Computed values

formula	space group	measured	functional	remark	result
ZrTiNb2Si2	No. 99	-	HSE06	-	wavenumber of the lowest-lying optical phonon at the Brillouin zone centre (negative if imaginary) 141.1 cm⁻¹
magnetite (ferroferric oxide)	-	volume 10.49 Å³/atom (diffraction)	PBEsol	doubtful	atomic volume 9.3 Å³ per atom